Within r2SCAN, Y$_6$Al$_2$SiS$_{14}$ [P3, no. 143] (remark: without LO-TO splitting) is found to have a top zone-centre optical mode of 539 cm^-1.
Within r2SCAN, CuCdGaS$_3$ [Cm, no. 8] (remark: without LO-TO splitting) is found to have a top zone-centre optical mode of 372 cm^-1.
Within r2SCAN, CsTaB$_2$O$_6$ [Pmn2$_1$, no. 31] (remark: without LO-TO splitting) is found to have a top zone-centre optical mode of 1532 cm^-1.
Within r2SCAN, Cs$_2$PdC$_2$ [P-3m1, no. 164] (remark: without LO-TO splitting) is found to have a top zone-centre optical mode of 1860 cm^-1. In experiments on Cs2PdC2 (P-3m1), the highest zone-centre phonon is 1841 cm⁻¹ (powder, Raman).